Computed values

Calculations on IrRuTiMg (F-43m) (+2% biaxial (111) strain at constant perpendicular cell length) with r2SCAN+rVV10 yield an average DOS within approximately ±0.2 eV of the Fermi level of 0.673 states/eV per atom, a mean Fermi velocity ⟨vF⟩ of 4.597 10⁵ m/s, a strain energy per atom of 15.70 meV atom⁻¹ and a half-trace of the in-plane stress tensor (compression negative) of 8.392 GPa. Calculations on VS2 (Pa-3) with DFT-PBEsol yield a net spin moment of 0.46 μ_B/atom. Calculations on K4H2ClBr (P2/m) with Hartree-Fock yield a theoretical minimum direct energy gap of 11.17 eV. Calculations on CuAg2Pt (Cmmm) with DFT-PBEsol yield a compression modulus of 166 GPa. Calculations on Ga4HgAs4S (R3m) with DFT-PBEsol yield a formation energy from the elements of -0.31 eV per atom. Calculations on OsCs2O2F4 (C2/m) with DFT-PBEsol (remark: without LO-TO splitting) yield a highest phonon wavenumber at q = 0 (without LO–TO splitting) of 927 cm⁻¹. With DFT (LDA), we obtain for L12 Pd3Sn (Pm-3m) (-0.75% biaxial strain in the (111) plane) a wavenumber of the lowest-lying optical phonon at the Brillouin zone centre (negative if imaginary) of 116.3 cm⁻¹. With DFT-PBEsol, we obtain for Sn3Ge2 (Imm2) (under 1 GPa) an average DOS within approximately ±0.2 eV of the Fermi level of 0.099 states/eV per atom. Calculations on Mg5S4Te (I-4) with DFT-r2SCAN yield an average ε∞ of 4.091, a mean long-wavelength refractive index of 2.023 and a linear birefringence (e-ray index minus o-ray index) of -0.004. With TM, we obtain for AgAu4 (I4/mmm) an average volume per atom of 17.0 Å^3/atom. Calculations on N2Se3O2 (C2/c) with HSE06+D3(BJ) yield a formation energy from the elements of 0.35 eV per atom. With rVV10, we obtain for MoZr2Se3Te3 (P3m1) an average DOS within approximately ±0.2 eV of the Fermi level of 0.360 states/eV per atom, a polycrystalline shear modulus in the Voigt-Reuss-Hill approximation of 23.13 GPa, an isotropic Young's modulus in the Voigt–Reuss–Hill (VRH) scheme of 56.92 GPa, a single-crystal elastic constant C11 of 90.86 GPa, a single-crystal elastic constant C12 of 18.68 GPa and a single-crystal elastic constant C13 of 16.32 GPa. With r2SCAN+D3(BJ)-ATM, we obtain for Cd2Ca2AsS2Cl (Imm2) an average electron effective mass of 0.21 m0. Calculations on Ir2Rh (P-3m1) with DFT-PBEsol yield a basal-plane resistivity scaling figure of merit (ρ0λ) of 3.759 10⁻¹⁶ Ω m² and a ρλ product along [001] of 4.641 10⁻¹⁶ Ω m². With mBJ, we obtain for SnGa4As2Se (I-42m) an average electron effective mass of 0.07 m0. Calculations on SrTiPt (P4/nmm) (on the lattice of SrHfPt) with DFT-r2SCAN yield an e-ph resistivity at 300 K (I ∥ ab) of 26.73 μΩ·cm, a c-axis resistivity due to electron-phonon scattering at 300 K of 229.3 μΩ·cm, a λ of 0.343 and a conduction-electron mean free path at 300 K of 5.155 nm. With DFT-PBEsol, we obtain for KYIn2I2Cl4 (P1) a total (electronic + ionic) dielectric constant of 12.5. With PBEsol0, we obtain for CuYBaSe3 (Cmcm) an average volume per atom of 25.0 Å^3/atom. With r2SCAN+D3(BJ), we obtain for Rb2ZrCl6 (R-3) (remark: without LO-TO splitting) a highest phonon wavenumber at q = 0 (without LO–TO splitting) of 333 cm⁻¹. With HISS, we obtain for Ga3ZnBa (I4mm) an average volume per atom of 22.1 Å^3/atom. With r2SCAN+rVV10, we obtain for β1-Ni3Si (shear strain of +6.75% between the [110] and [001] directions) an average DOS within approximately ±0.2 eV of the Fermi level of 0.537 states/eV per atom, a mean Fermi velocity ⟨vF⟩ of 1.633 10⁵ m/s, a strain energy per atom of 22.81 meV atom⁻¹ and a σ_shear of 10.49 GPa. Calculations on Pb4Se3Te (R-3m) with HISS yield a theoretical minimum direct energy gap of 0.984 eV. With DFT (LDA), we obtain for MoSi2-type AlAu2 (+1% biaxial (001) strain at constant perpendicular cell length) an average DOS within approximately ±0.2 eV of the Fermi level of 0.235 states/eV per atom, a mean Fermi velocity ⟨vF⟩ of 11.75 10⁵ m/s, a strain energy per atom of 3.270 meV atom⁻¹ and a half-trace of the in-plane stress tensor (compression negative) of 3.135 GPa. With PET-OMat-S (machine-learned potential), we obtain for delta′-Ti2N (I41/amd) a wavenumber of the lowest-lying optical phonon at the Brillouin zone centre (negative if imaginary) of 207.5 cm⁻¹. Calculations on CuRh2Ir2 (Cm) (under 10 GPa) with DFT-r2SCAN (remark: without LO-TO splitting) yield a highest phonon wavenumber at q = 0 (without LO–TO splitting) of 241 cm⁻¹. Calculations on InSb (P4/nmm) with r2SCAN+rVV10 yield an average volume per atom of 29.0 Å^3/atom. In the lab, InSb (F-43m) shows a volume of 33.98 Å³/atom (diffraction). Calculations on In3AuBa2 (Cm) (-1.5% (001) biaxial strain) with DFT-r2SCAN yield a lattice parameter a of 11.73 Å, a cell length b of 4.990 Å, a c lattice constant of 8.350 Å, a density of 7.377 g/cc, a mean nearest-neighbor separation of 3.099 Å and a minimum distance from In to its nearest neighbors of 2.896 Å. Calculations on Al3CoAg2 (P4/mmm) with MS0 yield a net spin moment of 0.15 μ_B/atom. With PET-MAD-S 1.6+D3(BJ) (machine-learned potential), we obtain for CaSrBa2S4 (P2/m) a compression modulus of 52 GPa. Calculations on Ga3B2As5 (R3m) with SCAN (remark: doubtful: it includes the strain energy of another functional's geometry) yield a formation energy from the elements of -0.07 eV per atom. Calculations on Al2CuSe4 (I-42m) with DFT-HSE06 yield a theoretical Eg of 0.00 eV. With rev-vdW-DF2, we obtain for AlCo3 (I4/mmm) a net spin moment of 0.96 μ_B/atom.